Calculations on Ca3Gd2Co17Ge8 (Amm2) with PBE+U yield a volume per atom of 15.2 Å³/atom.
With r²SCAN, we obtain for MgY2O4 (I4/mmm) (at 4 GPa) a volume per atom of 11.6 Å³/atom.
With r²SCAN, we obtain for Al6N5P (P3m1) a volume per atom of 11.7 Å³/atom.
Calculations on SnCuO2 (P4mm) with PBE+D3(BJ) yield a volume per atom of 15.3 Å³/atom.
With r²SCAN, we obtain for LiBiSe2 (P4mm) a volume per atom of 25.4 Å³/atom.
Calculations on BaCaHf2O6 (P4/mmm) with PBEsol yield a volume per atom of 14.0 Å³/atom.
With PET-MAD-S 1.6 (machine-learned potential), we obtain for lead zirconate titanate 50/50 (I4mm) (ε_biax = -0.8% in the (001) plane) a volume per atom of 13.5 Å³/atom.
Calculations on vanadium digermanide (I4/mmm) (at 3 GPa) with PW91 yield a volume per atom of 14.6 Å³/atom.
Calculations on HfZrTi2O8 (P-4m2) with PBEsol yield a volume per atom of 10.3 Å³/atom.
With PET-OMat-S (machine-learned potential), we obtain for SbGaAl2N4 (P3m1) a volume per atom of 12.8 Å³/atom.
Measurements on TiO2 (P42/mnm) at ambient pressure find a volume of 10.41 Å³/atom (diffraction). With Buckingham (force field), we obtain for rutile (titania) (at 10 GPa) a volume per atom of 9.7 Å³/atom.
When unstrained Sr2MgB2O6 (C2/m) is measured, the volume is 11.35 Å³/atom (113 K, diffraction). Calculations on Sr2MgB2O6 (C2/m) (ε_biax = +0.75% in the (010) plane) with MACE-MPA-0 (machine-learned potential) yield a volume per atom of 11.9 Å³/atom.
Calculations on GaAlSb2 (R3m) (+1.5% biaxial strain in the (0001) plane) with PBE+D3 yield a volume per atom of 30.4 Å³/atom.
Calculations on ordered Mo0.25W0.75S2 (Imm2) with PET-OMAD-S+D3(BJ) (machine-learned potential) yield a volume per atom of 16.5 Å³/atom.
With PBE, we obtain for AuCu5Sn6 (C2/m) (uniaxial [100] strain of +0.5%) a volume per atom of 20.2 Å³/atom.
Calculations on RuCo2Cu (Imm2) (uniaxial [010] strain of -4.5%) with SevenNet-0 (machine-learned potential) yield a volume per atom of 11.9 Å³/atom.
Calculations on ordered Cd0.5Hg0.5Se (R3m) with Stillinger-Weber (force field) yield a volume per atom of 27.9 Å³/atom.
Measurements on OsSi (P213) find a volume of 13.22 Å³/atom (diffraction). With PET-OMAD-S (machine-learned potential), we obtain for FeSi-type OsSi (P213) a volume per atom of 13.3 Å³/atom.
Calculations on HfZr2TiS8 (P-42m) with MACE-MPA-0 (machine-learned potential) yield a volume per atom of 20.3 Å³/atom.
With GFN1-xTB (tight binding), we obtain for Ti3CN2 (P-3m1) (ε_biax = +0.8% in the (0001) plane) a volume per atom of 9.5 Å³/atom.
Experimentally, SnO2 (P42/mnm) has a volume of 11.97 Å³/atom (diffraction). With PBEsol, we obtain for stannic oxide (P6_222) a volume per atom of 22.7 Å³/atom.
As measured, ZrC (Fm-3m) has a volume of 12.98 Å³/atom (298 K, diffraction). With r²SCAN, we obtain for zirconium monocarbide (P6_3/mmc) a volume per atom of 13.0 Å³/atom.
When unstrained AgCuS (Cmcm) is measured, the volume is 18.00 Å³/atom (diffraction). With PBE, we obtain for copper silver sulfide (Cmcm) (ε_biax = +1.5% in the (001) plane) a volume per atom of 19.5 Å³/atom.
With PET-OMat-S (machine-learned potential), we obtain for Pt4GeSi3 (R3m) a volume per atom of 15.6 Å³/atom.
Calculations on LaY2LuO6 (P3m1) with PBEsol yield a volume per atom of 13.6 Å³/atom.
With PBE, we obtain for Li2ZrMoO6 (R3) a volume per atom of 11.0 Å³/atom.
With PBEsol, we obtain for Ca3NCl3 (Pm-3m) (at 2 GPa) a volume per atom of 20.8 Å³/atom.
With PBE, we obtain for Co3NiSi4 (R3) (at 8 GPa) a volume per atom of 10.6 Å³/atom.
Calculations on manganese disulphide (Pa-3) with LDA yield a volume per atom of 13.2 Å³/atom.
Calculations on ε-indium(II) selenide (P-6m2) (ε_biax = -1% in the (0001) plane) with CHGNet 0.3.0+D3(BJ) (machine-learned potential) yield a volume per atom of 28.8 Å³/atom.
Calculations on Sn2SbTaO6 (P4/mmm) (at 8 GPa) with PBE yield a volume per atom of 13.6 Å³/atom.
Calculations on Ga3SbTe6 (R3m) with PBE+D3(BJ) yield a volume per atom of 27.2 Å³/atom.